Calculated properties

When BiBaRb (space group P4/nmm, #129) is calculated with DFT (PBEsol), the G_Hill is 6.40 GPa, the VRH-averaged elastic modulus E is 16.81 GPa, the c11 is 23.78 GPa, the c12 is 13.40 GPa and the c13 is 8.53 GPa. We ran r2SCAN meta-GGA on Zn3LaAl2 (space group P6/mmm, #191) and found that its V/N is 19 A^3/atom. When Cu2ZrSr (space group P4/mmm, #123) is calculated with PET-OMat-S (machine-learned potential), the lowest optical phonon frequency at Γ (imaginary shown as negative) is 63.74 1/cm. We ran DFT (PBEsol) on InCdPS (space group R3m, #160) and found that its V/N is 25 A^3/atom. We ran r2SCAN meta-GGA on GaAgMg2Te4 (space group I-42m, #121) (remark: without LO-TO splitting) and found that its highest-frequency Γ mode without LO–TO splitting is 261 1/cm. We ran DFT (PBEsol) on MgSc2Ba (space group Fm-3m, #225) (remark: without LO-TO splitting) and found that its highest-frequency Γ mode without LO–TO splitting is 181 1/cm. We ran r2SCAN meta-GGA on CdCa4 (space group I4/m, #87) and found that its density of states N(E) averaged over approximately E_F ± 0.2 eV is 0.983 states/eV per atom. We ran r2SCAN+rVV10+SOC on AlGaCu2O4 (space group Pnnm, #58) and found that its computed band-gap energy is 1.8 eV. Experiment gives CuAl0.5Ga0.5O2 (alloy, R-3m) a band gap of 2.84 eV (optical absorption). When Mo2CSi (space group Pmn21) is calculated with DFT (PBEsol), the bulk modulus B is 235 GPa. We ran r2SCAN meta-GGA on Cs2NaTaTe2Se2 (space group C2) and found that its static dielectric constant is 8. We ran DFT (PBEsol) on TaVIr6Al4 (space group I4/mmm) (-1.2% uniaxial strain along [001]) (remark: without LO-TO splitting) and found that its highest-frequency Γ mode without LO–TO splitting is 408 1/cm. We ran DFT (PBEsol) on orthorhombic tricopper germanide ((001)-plane biaxial strain: -1.5%) and found that its lowest optical phonon frequency at Γ (imaginary shown as negative) is 96.94 1/cm. When Bi2Se3 (bismuth triselenide) (space group P-421c, #114) is calculated with DD-r2SCANH, the computed smallest direct gap is 1.470 eV. When Bi2Se3 (tetradymite, R-3m) is measured, the band gap is 0.27 eV (298 K). When WNbSiC3 (space group P3m1, #156) is calculated with DFT (PBEsol) (remark: without LO-TO splitting), the highest-frequency Γ mode without LO–TO splitting is 740 1/cm. We ran mBEEF on Cu2LiSr (space group R-3m, #166) and found that its enthalpy of formation is -0.1 eV/atom. We ran r2SCAN meta-GGA on Ca2NiAuN (space group P4/mmm) (remark: doubtful: the average over energy may be far from the value at the Fermi level itself, and can even change the other way) and found that its density of states N(E) averaged over approximately E_F ± 0.2 eV is 0.463 states/eV per atom. When PbSrBa2Te3S (space group Pm, #6) is calculated with r2SCAN meta-GGA, the mean electronic dielectric constant ε_∞ is 6.452 and the isotropically averaged refractive index n(λ → ∞) is 2.540. When AuPdPtZr (space group Pmmm, #47) is calculated with HSE06 hybrid DFT (remark: doubtful: it relaxed to a cell whose proportions differ from the given one's by over 8%; without LO-TO splitting), the highest-frequency Γ mode without LO–TO splitting is 166 1/cm. When SnSi4Ge2C3 (space group Cm, #8) is calculated with r2SCAN meta-GGA, the density of states N(E) averaged over approximately E_F ± 0.4 eV is 0.072 states/eV per atom, the frequency of the highest optical mode at Γ in the computed cell is 750.2 1/cm and the ΔH_mix relative to SnSi4Ge5 (Imm2) and SnSi4C5 (Imm2) is 310.3 meV/atom. We ran r2SCAN meta-GGA on Sc4NSe3 (space group Cmmm, #65) and found that its λ_e-ph is 0.367 and its mean free path of electrons at 300 K is 4.226 nm. We ran DFT (PBEsol) on AlBN2 (space group P3m1) (-0.5% biaxial strain in the (0001) plane) and found that its energy relative to the unstrained structure is 0.751 meV/atom and its direction-averaged in-plane stress σ_ip (positive for tension) is -2.836 GPa. We ran r2SCAN-L on 1T-TaTe2 (space group P-3m1) and found that its density of states N(E) averaged over approximately E_F ± 0.2 eV is 0.617 states/eV per atom and its mean Fermi speed is 4.807 10⁵ m/s. When Nb7Ge (space group Pm-3, #200) is calculated with HSE06 hybrid DFT, the density of states N(E) averaged over approximately E_F ± 0.2 eV is 0.666 states/eV per atom. When spinel trigermanium tetranitride is calculated with HSE06 hybrid DFT, the computed band-gap energy is 3.4 eV. We ran r2SCAN+SOC on BeCdSn2Bi4 (space group I-4) and found that its density of states N(E) averaged over approximately E_F ± 0.2 eV is 0.114 states/eV per atom. When In2BaO4 (space group P6322, #182) is calculated with r2SCAN meta-GGA, the crystal density is 5.303 g/cm^3, the average nearest-neighbour interatomic distance is 2.153 angstrom, the a-axis length is 5.758 angstrom, the lattice parameter c is 9.400 angstrom and the mean nearest-neighbour (NN) distance of indium for a coordination number of 4 is 2.038 angstrom. We ran PET-MAD-S 1.6 (machine-learned potential) on AlIn3NSb3 (space group Amm2, #38) (remark: without LO-TO splitting) and found that its highest-frequency Γ mode without LO–TO splitting is 450 1/cm. When ZnCd3S3Te (space group R3m, #160) is calculated with PET-OMAD-S (machine-learned potential), the lowest optical phonon frequency at Γ (imaginary shown as negative) is 44.60 1/cm. When B3NP2 (space group Imm2, #44) is calculated with r2SCAN meta-GGA, the V/N is 10 A^3/atom. When Al3GaAs4 (space group P3m1, #156) (in the unit cell of InAl3As4) is calculated with DFT (PBEsol) (remark: without LO-TO splitting), the highest-frequency Γ mode without LO–TO splitting is 352 1/cm. When AlInCu2Se4 (space group I-4, #82) is calculated with HSE06 hybrid DFT, the lowest optical phonon frequency at Γ (imaginary shown as negative) is 59.70 1/cm. We ran PET-OMAD-S (machine-learned potential) on CrB-type ZrAl (space group Cmcm) and found that its bulk modulus B is 103 GPa.